Simulation summary

K$_4$BeAs$_2$ [R$\bar{3}$m, #166] by r²SCAN → cell volume per atom 34.3 Å3/atom; vs experiment: volume 34.33 Å³/atom (diffraction)
rock salt ZrN, under uniaxial strain of +2.4% in the [001] direction by r²SCAN → computed band gap E$_g$ 0.00 eV; vs experiment: unstrained ZrN (NaCl type, Fm-3m): band gap 0 eV (a metal, no gap)
In$_2$Al$_2$SbAs$_3$ [P$\bar{4}$m2, #115], uniaxial strain ∥ [001]: +1.5%, transverse dimensions constant by SCAN0 → computed band gap E$_g$ 1.76 eV
TaPtGa [P6$_3$/mmc, #194] by GGA-PBEsol → lowest zone-center optical phonon frequency (negative if imaginary) 20.86 cm^-1
La$_2$Pd$_3$NiAl$_2$ [P3m1, #156] by HSE → computed band gap E$_g$ 0.00 eV
Sr$_2$CdS$_3$ [Immm, #71] by r²SCAN → theoretical density 4.231 g cm⁻³, mean NN distance 2.848 angstrom, a-axis length 4.127 angstrom, lattice constant b 5.941 angstrom, length of lattice vector c 12.29 angstrom, average nearest-neighbor distance at the 6-coordinate S site 2.931 angstrom
B$_5$N$_2$As$_3$ [Imm2, #44] by r²SCAN (remark: doubtful: the gap is so narrow that the bands may be inverted) → m$_e$* 0.36 m_0
Ta2Nb2Pt [Cm], +2.4% uniaxial strain along [010] by HSE → cell volume per atom 17.4 Å3/atom
BaCaAu$_2$Ag$_2$ [P$\bar{3}$m1, #164], at 2 GPa by HSE → computed band gap E$_g$ 0.00 eV
CsNa$_2$P [Pmmn, #59] by PET-OMAD-S (machine-learned potential) → cell volume per atom 30.9 Å3/atom
CsK$_2$BiF$_6$ [R3, #146] by r2SCAN+D3(BJ)-ATM → highest zone-center phonon frequency of the computed cell 442.1 cm^-1
BaCaAs$_2$ [P$\bar{6}$m2, #187] by r²SCAN → a-axis length 4.776 angstrom, length of lattice vector c 6.398 angstrom, theoretical density 4.299 g cm⁻³, mean NN distance 2.866 angstrom
PtSi$_2$ [Fm$\bar{3}$m, #225] by DFT-LDA → lowest zone-center optical phonon frequency (negative if imaginary) 256.0 cm^-1
HfSn3O8 [P2/m] by DD-PBE0 → computed band gap E$_g$ 4.09 eV
Cs2H2FBr3 [Fmm2] by ωB97X → cell volume per atom 32.0 Å3/atom
Ta$_3$MoGe$_2$C$_2$ [P3m1, #156] by GGA-PBEsol → electronic density of states near the Fermi level (within about 0.2 eV) 0.391 states/eV per atom, G$_{Hill}$ 109.0 GPa, VRH-averaged elastic modulus E 282.2 GPa, elastic stiffness constant C$_{11}$ 330.9 GPa, elastic stiffness constant C$_{12}$ 152.8 GPa, elastic stiffness constant C$_{13}$ 194.2 GPa
Ca$_2$PtO$_4$ [Pbam, #55] by GGA-PBEsol → Debye temperature derived from elastic moduli 434.0 K
Cd$_2$HgZnS$_4$ [P3m1, #156] by Stillinger-Weber (force field) → bulk modulus B 74 GPa
WSi$_5$C$_6$ [P3m1, #156] by GFN1-xTB (tight binding) → cell volume per atom 11.7 Å3/atom
HfTi4Mn [C2/m] by N12 → cell volume per atom 16.1 Å3/atom
AgZn$_3$InS$_5$ [P1, #1], at 4 GPa by PET-OMat-S (machine-learned potential) → cell volume per atom 20.9 Å3/atom
Zn$_2$As [P4/nmm, #129] by r²SCAN → cell volume per atom 17.4 Å3/atom
Ba$_2$AuAs [Fm$\bar{3}$m, #225] by HSE → computed direct gap E$_g$,dir 1.260 eV
Ta$_4$W$_2$Ru$_3$ [P$\bar{3}$m1, #164] by PET-MAD-S 1.6 (machine-learned potential) (remark: without LO-TO splitting) → highest phonon wavenumber at q = 0 (without LO–TO splitting) 191 cm^-1